First-principles data

DFT (r2SCAN) run on RuNiSi (10-10) surface in No. 189, film thickness 5.8 Å finished: calculated band gap = 0.0 eV
rev-vdW-DF2 run on ordered WS1.5Se0.5 in No. 26 (remark: doubtful: it includes the strain energy of another functional's geometry) finished: formation energy = -0.9 eV/atom
LAK run on W in Im-3m finished: volume = 16 Å³/atom [experiment: volume 15.85 Å³/atom (298 K, diffraction)]
DFT-PBE run on Mg2CdZnO4 in No. 156 finished: formation energy = -1.9 eV/atom
DFT (r2SCAN) run on La2YNbO7 in Ama2 finished: formation energy = -3.7 eV/atom
PBE+D3 run on MgCdZnTe3 (11-20) surface in No. 156, film thickness 6.8 Å finished: ionization potential = 5.4 eV
DFT-PBE run on β-Si3N4 in P63/m, neutral N-on-Si antisite, 28-atom cell, N-rich finished: formation energy = 7.4 eV
DFT (r2SCAN) run on TaReS2Te2 (110) surface in No. 44, film thickness 10.2 Å finished: density of states within about 0.2 eV of the Fermi level = 0.416 states/eV per atom
PBE+D3(BJ) run on antimony telluride in No. 166, sheet, 3 monolayers finished: ionization potential = 4.6 eV
PET-OMAD-S (machine-learned potential) run on rock-salt nickel oxide (001) surface, film thickness 8.2 Å finished: surface energy = 0.4 J/m2
PBE0@PBE run on aluminum monoselenide, sheet finished: electron affinity = 3.3 eV
DFT (LDA) run on GeSc2Se2Te2 in No. 160, phosphorus substituting for selenium (P_Se) (3-fold site), substituted fraction x = 1/8 finished: density of states within about 0.4 eV of the Fermi level = 0.156 states/eV per atom
DFT-PBE run on B2NP (11-20) surface in No. 156, film thickness 5.8 Å finished: electron affinity = 4.4 eV
PET-OMat-S+D3(BJ) (machine-learned potential) run on bismuth telluride in No. 166, neutral tellurium vacancy (V_Te) (6-fold site), 35-atom supercell at -2.25% equibiaxial strain parallel to (0001), Bi-rich growth conditions finished: formation energy = 1.5 eV
DFT-PBE run on AuIn2Ag2 in No. 42 finished: calculated band gap = 0.0 eV
HSE06@PBE run on spinel zinc gallate in No. 227 finished: calculated widest gap near the Fermi level = 3.993 eV, calculated gap between filled and empty levels = 3.993 eV